| compound | symmetry | measured | method | formation energy per atom [eV per atom] |
|---|---|---|---|---|
| InSe | R3m | formation enthalpy -118 kJ/mol, or -0.6115 eV/atom (rhombohedral, 298 K) | HSE06+D3 | -0.60 |
| Rh3Ir5Sb8Se6S2 | P1 | - | r2SCAN | -0.58 |
| Hf8Tl3PbC4 | Pmm2 | - | r2SCAN | -0.73 |
| Y3Ta2NbO12 | C2/c | - | r2SCAN | -3.53 |
| NaBaH3 | Pnma | - | HSE06 | -0.41 |
| Mg2TaN3 | Cmc21 | - | HSEsol | -1.19 |
| Sc3Se4 | R-3m | - | r2SCAN | -1.87 |
| Ag3Ru4Te8Cl3 | Pmn21 | - | r2SCAN | -0.43 |
| AlHf5N8 | F-43m | - | r2SCAN | -1.61 |
| beta-silicon triboride | - | - | HSE06 | -0.04 |
| KBaBiNbO6 | F-43m | - | r2SCAN | -2.34 |
| K2AgAlSb2 | Ibam | - | r2SCAN | -0.47 |
| Tl2InGaTe4 | P42/mcm | - | r2SCAN+rVV10 | -0.46 |
| Rb12BaSn5I12 | P3m1 | - | r2SCAN | -1.43 |
| SrPbCu4O4 | P21/c | - | r2SCAN+U | -1.21 |
| B2 ScRu | Pm-3m | formation enthalpy -89 kJ/mol (give or take 0.023, by direct synthesis calorimetry) | r2SCAN | -0.57 |